Simulation summary

Ge in Ia-3, (110) surface, 9.7 Å film, hydrogen-capped | MACE-MPA-0 (machine-learned potential) | surface formation energy with respect to the bulk and H$_2$ molecules: 0.233 J m⁻²
BrCY in #12, nanosheet, 1 layer | LDA | electron work function: 4.94 eV
wurtzite magnesium telluride | PBE+D3(BJ) (remark: doubtful: it includes the strain energy of another functional's geometry) | ΔE$_f$: -0.80 eV per atom [lab value: formation enthalpy = -208 kJ/mol (powder, tabulated experimental enthalpy)]
gallium monoselenide in #194, (10$\bar{1}$0) facet, 16.3 Å film | PBE | specific surface energy: 0.28 J m⁻²
luzonite-type Ga$_3$InP$_4$ | PET-MAD-S 1.6+D3(BJ) (machine-learned potential) | shear sound speed (polycrystalline): 3.188 km s⁻¹ | elastic Debye temperature θ$_D$: 380.9 K
beta-carborundum | Tersoff (force field) | ΔH$_{mix}$ from the Fd$\bar{3}$m end members C and Si: -338.4 meV per atom
SeSnTe, iodine substitutional on selenium in a sheet, 25% I | PBEsol (remark: doubtful) | electron work function: 5.13 eV
SrFCl in P63/mmc, (11-20) surface, 4.1 Å film | HSE06@PBE | calculated direct band gap: 7.202 eV
h-BN-type magnesium monoxide, (10$\bar{1}$0) facet, 15.1 Å film | PBEsol | specific surface energy: 1.15 J m⁻² [lab value: MgO (Fm-3m): mean surface energy = 1 J/m² (298 K)]
MnGa2S4 in I-4, Zn substituting for Ga (site 2 of 2), 25% Zn | PBEsol+U | net spin magnetic moment per cell: 9 μ_B | maximum local spin moment: 4.110 μ_B
HfN$_2$Zr in #187, neutral missing hafnium atom, 36-atom cell, from the pure elements | LDA (remark: doubtful: it includes the strain energy of another functional's geometry) | energy of formation: 4.90 eV
AlAsGa$_2$Sb$_2$ in #44 | WC (remark: doubtful: the gap is so narrow that the bands may be inverted) | harmonic average of the effective mass of holes over crystal directions: 0.060 m₀
ZnCdTe2 in P-4m2 | PBE | volume per atom: 32.7 A^3/atom
GdPt$_3$ in #221, (1 1 1) facet, 11.8 Å film | rev-vdW-DF2+U | electronic DOS in a window of about ±0.2 eV centered on the Fermi energy: 0.884 states/eV per atom | spin polarization near E$_F$: 4.35 % | maximum local spin moment: 6.901 μ_B
rutile GeO2 in P42/mnm, (100) surface, 11.2 Å film | HSE06@PBE | calculated bandgap: 3.44 eV [lab value: bulk GeO2 (rutile, P42/mnm): band gap = 4.68 eV (10 K, optical absorption)]
PtNiSi2 in Pmn21, (100) surface, 8.8 Å film | PBE | electronic DOS in a window of about ±0.2 eV centered on the Fermi energy: 0.447 states/eV per atom